Computed values

PBE+D3, Reuss's bound, as under hydrostatic pressure predicts that dwornikite (NiSO₄·H₂O) (remark: D3 may have made this false) has a bulk modulus of 62 GPa. In the lab, it shows a bulk modulus of 60 GPa (monoclinic kieserite type (alpha), high-pressure crystallography).
r²SCAN+D4 gives eta′-Cu₆Sn₅ an isotropic shear modulus of 44.6 GPa, an isotropic Young's modulus of 116 GPa, an isotropic Poisson's ratio of 0.303, an elastic constant C11 of 168 GPa, an elastic constant C12 of 66.7 GPa and an elastic constant C13 of 62.8 GPa. Experiment gives Cu6Sn5 (C2/c) a shear modulus of 35.9 GPa (ultrasonic pulse-echo), a Young's modulus of 85.56 GPa (293 K, static compression test) and a Poisson's ratio of 0.31 (ultrasonic pulse-echo).
r²SCAN+U gives Ca₃Cr₂Si₃O₁₂ (Ia3̄d, no. 230) (remark: in its own antiferromagnetic order) a magnetic moment of 0.0 μB/atom.
HSE06+D3 gives Na₂Zn₃(SeO₃)₄ (C2/c, no. 15) a theoretical least direct gap of 5.35 eV.
PBE0 gives K₂O₂ (Cmce, no. 64) a formation energy of -1.0 eV/atom. Experiment gives it a formation enthalpy of -496 kJ/mol (298 K).
MS2 gives CoPS₃ (C2/m, no. 12) (remark: in its own antiferromagnetic order) a magnetic moment of 0.0 μB/atom.
revPBE+D3 gives TiFe (Pm3̄m, no. 221) a longitudinal speed of sound of 7.21 km/s, a transverse speed of sound of 4.03 km/s and a Debye temperature of 576 K. As measured, it has a Debye temperature of 529 K (CsCl type, Mossbauer lattice temperature from 78-295 K slope, bare Fe atom mass assumed, 57Fe Mossbauer recoil-free fraction).
rev-vdW-DF2 predicts that niningerite (MgS) has a volume of 18 Å³/atom. Experiment gives it a volume of 17.61 Å³/atom (diffraction).
vdW-DF2 gives hcp Re (P6₃/mmc, no. 194) an isotropic shear modulus of 147 GPa, an isotropic Young's modulus of 380 GPa, an isotropic Poisson's ratio of 0.294, an elastic constant C11 of 514 GPa, an elastic constant C12 of 223 GPa and an elastic constant C13 of 182 GPa. In experiments on it, the shear modulus is 178 GPa (hexagonal), the Young's modulus is 460.91 GPa (hcp, approximate, worked material), the Poisson's ratio is 0.286 (hcp (A3)), the C11 is 618.2 GPa (hexagonal, single crystal, 298 K), the C12 is 275.3 GPa (hexagonal, single crystal, 298 K) and the C13 is 206 GPa (single crystal, 298 K, adiabatic).
r²SCANh predicts that EuF2 (Fm-3m) has a bulk modulus of 77 GPa. Experimentally, EuF2 (Fm-3m) has a bulk modulus of 64.4 GPa (fluorite, 300 K, adiabatic, ultrasonic pulse).
DFT-PBE gives Rb₃Sb₂Br₉ (P3̄m1, no. 164) a formation energy of -1.2 eV/atom.
vdW-DF3-opt2 gives LaCuOSe (P4/nmm, no. 129) a theoretical least direct gap of 1.53 eV. As measured, it has a band gap of 2.8 eV (powder, diffuse reflectance absorption edge).
rev-vdW-DF2 predicts that CsCl-type CsI has a lattice constant a of 4.537 Å. When CsI (Pm-3m) is measured, a = 4.566 Å (single crystal).
r²SCANh predicts that cubic CaF₂ has a theoretical least direct gap of 9.34 eV. In the lab, it shows a smallest direct gap of 12.1 eV (far-UV reflectance).
r²SCAN+rVV10 predicts that α-SnO (P4/nmm, no. 129) has a cohesive energy of 4.58 eV per atom. In the lab, it shows a cohesive energy of 833 kJ/mol (heats of formation).
PBE+D3 gives B20 MnSi a theoretical band gap of 0.0 eV. Measurements on it find a band gap of 0 eV (a metal, no gap).
DFT (LDA) gives Pb4(BO3)2(SO4) (P21/c) a formation energy of -1.9 eV/atom.
r²SCAN+D3 gives UO (Fm3̄m, no. 225) a magnetic moment of 1.1 μB/atom.
vdW-DF2 predicts that otavite (CdCO₃) has a bulk modulus of 88 GPa. Measurements on CdCO3 (R-3c) find a bulk modulus of 97 GPa (calcite structure, powder, 300 K, high-pressure energy-dispersive XRD).
SCAN predicts that SnP₂S₆ (R3, no. 146) has a lattice constant a of 6.049 Å and a lattice constant c of 20.055 Å. When it is measured, a = 5.999, c = 19.424 Å (layered rhombohedral R3, hexagonal setting).
BEEF-vdW gives EuTiO₃ (Pm3̄m, no. 221) a lattice constant a of 3.943 Å. Experiment gives it a = 3.897 Å (perovskite, cubic or pseudocubic cell).
PBE+U predicts that K₂FeGe₃Se₈ (P2₁, no. 4) has a magnetic moment of 0.0 μB/atom.
DFT-r2SCAN gives Co3Al2Si3O12 (Ia-3d) a formation energy of -2.5 eV/atom.
HSE06+D3 gives Gd5Si3 (P63/mcm) a lattice constant a of 8.481 Å and a lattice constant c of 6.200 Å. Measurements on it find a = 8.51 Å.